WMoSe$_4$, two-dimensional (2D) nanosheet, ε$_{biax}$ = +4.5% in plane / LDA / mean distance to the nearest neighbour 2.537 Å / height between the outermost atoms 3.226 Å / shortest distance from W to its first shell of neighbours 2.535 Å / longest distance from W to its first shell of neighbours 2.541 Å
orthorhombic RbScOSe [Pmm2] / r²SCAN / formation energy -2.13 eV/atom
CuRu2P2I2 [F-43m], +1% uniaxial strain along [111], other dimensions held / GGA-PBE / mean distance to the nearest neighbour 2.375 Å / shortest distance from P to its first shell of neighbours 2.312 Å / longest distance from P to its first shell of neighbours 2.456 Å
orthorhombic Ta$_3$NbO$_{10}$ [Pmm2] / GGA-PBE / longest distance from Ta to its first shell of neighbours 2.392 Å
cubic perovskite strontium ferrate(IV), AFM, alternating (001) planes / PW91 (remark: doubtful: it includes the strain energy of another functional's geometry) / energy relative to the ferromagnetic start 71.60 meV per Fe atom
YScGaN3 [P3m1], on the lattice of YScInN3 / LDA (remark: without LO-TO splitting) / highest zone-center phonon frequency 564 cm-1
cubic RbNiF3 [Pm-3m] / r²SCAN / lattice constant a 4.059 Å / density 4.995 g/cm³ / mean distance to the nearest neighbour 2.198 Å; vs measured: a = 4.074 Å; RbNiF3 (6H, P63/mmc): density 4.74 g/cm³ (powder, X-ray density, X-ray diffraction)
cubic CuRuCoNi [F$\bar{4}$3m] / GGA-PBEsol / formation energy 0.31 eV/atom
hexagonal CuIn$_2$GeO$_6$ [P$\bar{6}$m2] / r²SCAN / volume 11.7 Å³/atom
monoclinic TaNb$_2$VO$_{10}$ [Pm] / GGA-PBEsol (remark: doubtful) / mean electron effective mass 2.14 m_e
monoclinic ZrNb$_2$MoN$_4$ [P2/m], -1.6% [010] uniaxial strain / MACE-MPA-0 (machine-learned potential) / volume 11.0 Å³/atom
hexagonal PbZnTe$_2$ [P$\bar{6}$m2], at 2 gigapascals / PET-OMat-S+D3(BJ) (machine-learned potential) / volume 33.0 Å³/atom